[PBE+U] Mg5ZrCr4O15 [Pmm2, #25]: average volume per atom = 13 A^3/atom
[GLLB-SC] wurtzite AlN [P63mc], +2% uniaxial strain along [0001], other dimensions held: harmonic mean of the directional hole effective masses = 0.825 m_0
[PBE] Sn2GeSiO8 [Cmm2, #35], (010)-plane biaxial strain: -3.6%, cell clamped out of plane: effective mass of electrons = 0.28 m_0
[PBEsol+D3(BJ)] GaAlNAs [P3m1, #156]: DOS within ~0.2 eV of E_F = 0.081 states/eV per atom
[PET-OMAD-S+D3(BJ) (machine-learned potential)] KI [Fm-3m, #225]: average volume per atom = 40 A^3/atom [experiment: volume = 44.09 Å³/atom (diffraction)]
[PBE] Nb3TaO8 [C222, #21], +0.75% shear, axes [100] and [001]: DOS within ~0.4 eV of E_F = 0.197 states/eV per atom
[PBEsol] LiGaS2 [P3m1, #156]: wavenumber of the lowest-lying optical phonon at the Brillouin zone centre (negative if imaginary) = 71.75 1/cm
[rev-vdW-DF2] Mo3ReS5Se3 [P3m1], -1.2% uniaxial strain along [11-20]: DOS within ~0.4 eV of E_F = 0.235 states/eV per atom, E_strain = 1.475 meV atom⁻¹, uniaxial tensile stress (negative in compression) = -2.154 GPa
[PBE+D3] cubic CsGeI3 [Pm-3m]: harmonic mean of the directional hole effective masses = 0.035 m_0
[PBE] TiSi2O6 [C2, #5] (remark: doubtful): calculated band gap E_g = 4.1 eV
[PBE] GeSi7 [P-43m], -3.6% biaxial strain in the (001) plane, other dimensions held: wavenumber of the lowest-lying optical phonon at the Brillouin zone centre (negative if imaginary) = 92.77 1/cm
[LDA] AlInO3 [P6_3/mmc, #194], with the lattice vectors of ScInO3: total (electronic + ionic) dielectric constant = 15
[CHGNet 0.3.0 (machine-learned potential)] ZrSi3O8 [Fmm2, #42], -1.5% (100) biaxial strain: E_strain = 3.440 meV atom⁻¹, mean in-plane stress (negative in compression) = -1.774 GPa
[PBE] ZrSiC2 [P-4m2, #115]: wavenumber of the lowest-lying optical phonon at the Brillouin zone centre (negative if imaginary) = 224.9 1/cm
[PBEsol] Ba2TiMnSb4 [I-4m2], +1.5% shear strain between [110] and [001] (remark: doubtful): DOS within ~0.2 eV of E_F = 0.522 states/eV per atom, spin polarization near the Fermi level = -77.85 %, maximum local spin moment = 3.567 μB, E_strain = 0.590 meV atom⁻¹, shear component of the stress tensor = 0.429 GPa
[PBE+D3(BJ)] InTe [P63/mmc], +1.6% uniaxial strain along [11-20]: calculated band gap E_g = 0.2 eV [experiment: InTe (P63/mmc): band gap = 1.8 eV (film, 2 layers, scanning tunnelling spectroscopy)]